Al1 Ga1 O3(1 0 0) slab [#11] by the study of adsorption in HSE06 (starting from r2SCAN's structures) -> E_ads(F) from HSE06 2.92 eV
O12 Si5 Zn2 [#1] by r2SCAN meta-GGA -> magnetization M 0.0 μB per atom
Ga2 Ni1(1 0 0) slab [#229], non-spin-polarized by r2SCAN meta-GGA (remark: perhaps lowered by a distortion) -> surface energy per unit area 1.1 J/m2
cubic SrVO3 [Pm-3m] by r2SCAN meta-GGA -> G 114 GPa, Young's modulus 288 GPa [expt.: shear modulus 90 GPa, Young's modulus 224 GPa]
Bi1 O4 Y1 [#13] by r2SCAN+rVV10 -> E_form -2.3 eV/atom
Ca15 O32 Rh1 [#5] by r2SCAN meta-GGA -> ρ 3.39 g cm⁻³, energy relative to competing phases 136 meV atom⁻¹, cohesive energy (E_coh) 4.62 eV/atom
Au2 Cu1 Ga1 Zn2(11-20) slab [#164] by r2SCAN meta-GGA -> r²SCAN adsorption energy of H 0.08 eV
topaz (Al2SiO4F2) by r2SCAN meta-GGA -> ρ 3.56 g cm⁻³, energy relative to competing phases -45 meV atom⁻¹, cohesive energy (E_coh) 6.20 eV/atom [expt.: density 3.563 g/cm³ (topaz, orthorhombic, 299 K)]
KBa3Cu8S8 [C2/m] by r2SCAN meta-GGA -> V/N 19 Å3/atom
C8 In1 Te7 Zr16 [#187] by r2SCAN meta-GGA -> G 94 GPa, Young's modulus 230 GPa
F1 Ga2 Lu1 Mg1 Se6 Sr1 [#149] by r2SCAN+U ΔSCF, scaled to measurement -> estimated E_abs (Ce³⁺, lowest 4f→5d) 2.46 eV
ordered Ge0.25Si0.75C [#186], boron atom occupying a carbon lattice site by the study of a defect (r2SCAN+rVV10, against HSE06's band edges, with one trapped carrier's self-interaction removed) -> E_f(defect) at EF = (EV + EC)/2 for the most favorable chemical potentials 1.47 eV
LiZnAsS4 [I-4] by HSE06 hybrid DFT -> theoretical bandgap energy 3.1 eV
PtAg [P-6m2] by r2SCAN meta-GGA -> ρ 15.66 g cm⁻³, energy relative to competing phases 11 meV atom⁻¹, cohesive energy (E_coh) 4.35 eV/atom, density of states at the Fermi level 0.39 per eV per atom
hexagonal Sb2Te(01-13) slab [#164] by r2SCAN+D4 -> work function 4.3 eV
C6 Ge5 Hf12 Pb1 [#189] by r2SCAN meta-GGA -> bulk modulus 160 GPa
Ge34 Sb5 [#2] by r2SCAN+rVV10 -> E_form 0.1 eV/atom
Ag1 Al2 F8 H7 N2 [#1] by r2SCAN+rVV10 -> self-trapping energy EST of a hole 1.20 eV, single-particle level of the hole polaron measured from the VBM 2.89 eV
C5 Hf2 Lu4 [#12], dilute O impurity by r2SCAN meta-GGA -> E_sol(O_C) -6.45 eV, heat of solution of oxygen on the carbon sublattice at the solubility limit 0.15 eV, O_C defect relaxation volume ΔV_rel -4.6 Å^3
Ta10Ge6Si [P-31m] by r2SCAN meta-GGA -> V/N 16 Å3/atom
Cl4 Pb1 [#15] by r2SCAN+rVV10 -> V/N 29 Å3/atom [expt.: volume 30.40 Å³/atom (150 K, diffraction)]
Ba1 N2 O2 Si2 [#60] by r2SCAN+U ΔSCF, scaled to measurement -> estimated E_abs (Ce³⁺, lowest 4f→5d) 3.28 eV
NiCuAu6In [P1] by r2SCAN meta-GGA -> V/N 16 Å3/atom
Pr2 Pt1 S5 [#55] by r2SCAN meta-GGA (remark: 4f moments left out) -> magnetization M 0.0 μB per atom
ordered Rb0.5Na0.5InF3 [#7] by r2SCAN+rVV10 -> magnetization M 0.0 μB per atom
H1 In1 O5 Te1 [#2] by r2SCAN meta-GGA -> theoretical minimum direct band gap 2.53 eV, theoretical band gap in the presence of spin-orbit coupling 2.52 eV
Cu22 Mg1 Sr6 [#225] by r2SCAN meta-GGA -> G 26 GPa, Young's modulus 68 GPa
Ca1 Mo1 N16 O24 Zr22 [#6] by r2SCANh -> magnetization M 0.0 μB per atom
Al2 Ni1 O4 [#1] by r2SCAN+U -> E_form -2.8 eV/atom [expt.: Al2 Ni1 O4 (Fd-3m): formation enthalpy -1915.9 kJ/mol (298 K)]
ordered Mg0.5Hg0.5Ge0.5Si0.5As0.5P1.5 [#1] by r2SCAN+rVV10 -> theoretical minimum direct band gap 1.54 eV
As8 O35 Sr1 V11 [#75] by r2SCAN+U (remark: the magnetic order is undecided) -> highest magnetic moment on any atom 0.71 μ_B, magnetic polarization J 0.02 T, FM stabilisation energy against the most favourable competing order -6 meV per magnetic atom
As3 O1 Zr5(10-12) slab [#193] by r2SCAN meta-GGA -> surface energy per unit area 1.3 J/m2